FeVF8 (P21) by PBE+U -> volume 15.8 Å³ per atom
orthorhombic Sr2OI2 (Ibam, orthorhombic) by PBE -> volume 32.9 Å³ per atom [experiment: volume 31.09 Å³/atom (173 K, diffraction)]
Sc2ICl2 (C2/m) by r2SCAN+rVV10 -> volume 25.7 Å³ per atom
BeMoO4 (P3121) by r2SCAN+U -> volume 14.3 Å³ per atom
monoclinic Rb3K2Mn3F12 (P2, monoclinic) by r2SCAN+U -> volume 16.1 Å³ per atom
monoclinic Ni3V3S8 (Cm, monoclinic) by r2SCAN -> volume 15.7 Å³ per atom
cubic Mn3FeN (Pm-3m, cubic) by r2SCAN -> volume 12.0 Å³ per atom
vacancy-ordered double perovskite Cs2SnBr6 (Fm-3m) by HSEsol -> volume 35.2 Å³ per atom